dhcp Al [No. 194] / EAM (force field) / V/N: 16.7 Å3/atom; vs experimental value: Al (Fm-3m): volume 16.60 Å³/atom (diffraction)
SnSiC₂ [No. 115], on the lattice of TiSiC2 / PBEsol / lowest zone-center optical phonon frequency (negative if imaginary): 229.6 cm⁻¹
CuIr [No. 164] / MACE-MPA-0 (machine-learned potential) (remark: without LO-TO splitting) / ω_max(Γ): 227 cm⁻¹
WReS₂Se₂ [No. 187], at 2 GPa / PBE+D3(BJ) (remark: doubtful) / density of states at the Fermi level: 0.344 states/eV per atom
NbWReS₆, two-dimensional (2D) nanosheet, +1.2% biaxial strain in its plane / PBE / strain energy: 3.993 meV per atom / average in-plane stress σ_2D (+ tensile, − compressive): 1.876 N/m
Sr₂TiTaO₆ [No. 123] / r2SCAN / E_f: -3.33 eV per atom
WTe₂, two-dimensional (2D) nanosheet / r²SCAN+rVV10 / ionisation energy: 4.88 eV
Pb₅S₃Te₂ [No. 166], -0.8% biaxial strain in the (0001) plane / PBE / V/N: 30.0 Å3/atom
Hf₂Ta₃C₅ [No. 166] / SevenNet-l3i5 (machine-learned potential) / lowest zone-center optical phonon frequency (negative if imaginary): 66.94 cm⁻¹
SnSi₇C₈ [No. 8] / optB88-vdW (remark: doubtful) / electron effective mass: 0.36 mₑ
Pb2HfTiO6 [P4mm], +0.8% biaxial strain in the (001) plane / PBEsol / directionally averaged hole effective mass (harmonic mean): 0.549 mₑ
O3-KCrS₂ / PBEsol / magnetization M: 0.75 μB per atom